DFT results

As measured, InSe (P63/mmc) has a band gap of 1.34 eV (as the energy of the lowest free exciton, at 17 K, by optical absorption, on a single crystal). When germanium on the indium site (GeIn) in beta-InSe (P6_3/mmc, #194) (1-in-16 doping, with -4.5% equibiaxial strain parallel to (0001)) is calculated with DFT-LDA (remark: doubtful: the moment doesn't fit the electron count, so bands are partly filled on this k-mesh), the theoretical widest gap near the Fermi level is 0.300 eV and the theoretical gap between filled and empty levels is 0.000 eV.

When trigonal HgCd2F6 (P-3m1, #164) is calculated with HSE06 hybrid DFT, the theoretical widest gap near the Fermi level is 3.928 eV and the theoretical gap between filled and empty levels is 3.928 eV.

When neutral interstitial lead (Pb_{i}) in rhombohedral CdPbTe2 (R-3m, #166) (periodic cell with 28 atoms) is calculated with r2SCAN meta-GGA, the theoretical widest gap near the Fermi level is 0.328 eV and the theoretical gap between filled and empty levels is 0.000 eV.

We ran HSE06 hybrid DFT on Ag substituting for Au in LiAuF6 (R-3) (1 in 4) and found that its theoretical widest gap near the Fermi level is 2.995 eV and its theoretical gap between filled and empty levels is 2.995 eV.

When nickel on the lithium site (NiLi) in hexagonal LiRbO (P6_3/mmc, #194) (on 1 of 8 sublattice sites) is calculated with HSE06 hybrid DFT, the theoretical widest gap near the Fermi level is 2.117 eV, the theoretical gap between filled and empty levels is 0.000 eV, the net spin moment of the cell is 1 μB and the largest spin moment on one atom is 0.861 μB.

When a neutral sulfur vacancy (VS) (site 2 of 2) in orthorhombic LiHS (Pmc2_1, #26) (periodic cell with 24 atoms) is calculated with r2SCAN meta-GGA, the theoretical widest gap near the Fermi level is 4.165 eV and the theoretical gap between filled and empty levels is 4.165 eV.

When a neutral Be vacancy in BeSO4 (I-4) (30-atom cell) is calculated with AM05, the theoretical widest gap near the Fermi level is 6.298 eV and the theoretical gap between filled and empty levels is 0.184 eV.

We ran HSE06@PBE on a neutral Al interstitial in GaAl3B2N6 (Cm) (36-atom cell) and found that its theoretical widest gap near the Fermi level is 1.422 eV, its theoretical gap between filled and empty levels is 0.935 eV, its net spin moment of the cell is 1 μB and its largest spin moment on one atom is 0.076 μB.